Within HSE06@PBE, wurtzite SnC (P63mc) is found to have a calculated smallest direct gap of 1.762 eV. MoSSe (P3m1) (+1% biaxial strain in the (0001) plane) was studied in PBE+D3(BJ) (remark: doubtful: the gap is so narrow that the bands may be crossed or inverted), where its calculated electronic band gap equals 0.14 eV. In the lab, MoSSe (P3m1) shows an optical gap of 1.68 eV (film, 1 layer, photoluminescence). Within DFT (PBE), CaCu5-type LaCo₅ (P6/mmm) is found to have a near-Fermi-level density of states (DOS, window half-width ≈ 0.2 eV) of 1.678 states/eV per atom, an electron spin polarization in an energy window around E_F of -81.15 % and a maximum site-projected spin moment of 1.498 μ_B. Experimentally, it has an ordered moment of 1.76 μB (for Co, 293 K, time-of-flight neutron powder diffraction). Within AM05, CoPt3SiGe3 (Pm) (on the lattice of CoNi3SiGe3) is found to have a near-Fermi-level density of states (DOS, window half-width ≈ 0.2 eV) of 0.234 states/eV per atom. Within MACE-MPA-0+D3(BJ) (machine-learned potential), Cu7 Li1 O4 (P2/m) is found to have a heat of formation of -0.59 eV/atom. Within DFT (PBE), ordered CdTe₀.₅Se₀.₅ (P4̄m2) (-3% (001) biaxial strain) is found to have an elastic strain energy of 8.172 meV/atom and an average in-plane stress (tensile positive) of -1.325 GPa. Pt1 Ru9 (P6̄m2) (-1.5% (101̄0) biaxial strain) was studied in DFT (PBEsol), where its calculated electronic band gap equals 0.00 eV. HfTiO4 (P-4m2) (on the lattice of HfZrO4) was studied in WC, where its calculated smallest direct gap equals 2.215 eV. O9 Pb3 Sn1 Zr2 (Pm) was studied in DFT (PBEsol), where its avg. NN distance at the Sn site (5 neighbors) equals 2.057 angstrom. Li2 O6 Ti1 W1 (R3) was studied in PET-OMat-S (machine-learned potential) (remark: without LO-TO splitting), where its highest phonon wavenumber at q = 0 (without LO–TO splitting) equals 783 cm-1. Cd2Mn2O7 (Fd-3m) was studied in MACE-MPA-0 (machine-learned potential), where its Voigt–Reuss–Hill shear modulus equals 55.18 GPa, its VRH Young's modulus equals 144.8 GPa, its stiffness matrix element C11 equals 200.2 GPa, its stiffness matrix element C12 equals 92.79 GPa, its stiffness matrix element C44 equals 56.20 GPa and its Poisson's ratio ν_H in the Hill approximation equals 0.312. Pb2BiTaO6 (P4/mmm) was studied in DFT (PBEsol), where its near-Fermi-level density of states (DOS, window half-width ≈ 0.2 eV) equals 0.169 states/eV per atom. C1 O8 Si1 Sn2 (C2) (ε_biax = +3% in the (100) plane, all other strains zero) was studied in DFT (PBE) (remark: doubtful), where its directional harmonic mean hole mass ⟨1/m_h*⟩⁻¹ equals 8.442 mₑ. bcc iron (uniaxially strained by -1.2% along [001]) was studied in DFT (PBEsol), where its near-Fermi-level density of states (DOS, window half-width ≈ 0.2 eV) equals 0.948 states/eV per atom, its average Fermi velocity equals 4.144 10⁵ m/s, its electron spin polarization in an energy window around E_F equals 44.80 %, its maximum site-projected spin moment equals 2.093 μ_B, its elastic strain energy equals 1.205 meV/atom and its uniaxial normal stress (compression negative) equals -2.759 GPa. Measurements on unstrained Fe (α, Im-3m) find an ordered moment of 2.175 μB (for Fe, 300 K, spin moment). Within optB88-vdW, Co2 Fe3 Pd1 (P4/mmm) (using the Fe₃Co₂Ni cell parameters) is found to have a net magnetization of 1.96 Bohr magnetons per atom. TiZrC2 (P4/mmm) was studied in rev-vdW-DF2, where its average volume per atom equals 11.7 A^3/atom.